compound  space group  method  volume [Å3/atom]  measured
SrThP₂  R3̄m  r2SCAN+rVV10  27  -
RbKP₃  Fmmm  r2SCAN+rVV10  30  -
Ti3Cu2Zn  P4/mmm  r2SCAN meta-GGA  15  -
RhIrIn₂  P4/mmm  r2SCAN meta-GGA  17  -
CrMnIr2  P4/mmm  r2SCAN meta-GGA  14  -
Ti7Ga3  C2/m  r2SCAN meta-GGA  16  -
Rb₂CdPH  P2₁/m  r2SCAN+rVV10  29  -
Pb₄Zr₂Ta₂O₁₃  P1  r2SCAN meta-GGA  15  -
Y₅BTe₄  I4  r2SCAN+rVV10  27  -
CeHBr₂  P6₃/mmc  r2SCAN+rVV10  25  -
Ti₅PdIn₄  P4/mmm  r2SCAN meta-GGA  18  -
Tl2IF5  P-1  r2SCAN+rVV10  19  -
C₁₂H₁₅Cl₂NO₄  P1̄  r2SCAN+rVV10  9  -
ScPO₄  Cmcm  r2SCAN meta-GGA  12  ScPO4 (I41/amd): volume 10.50 Å³/atom (diffraction)
La₂Ni₄IrGe₃  P4̄m2  r2SCAN meta-GGA  17  -
SrZnF₆  P1̄  r2SCAN meta-GGA  13  -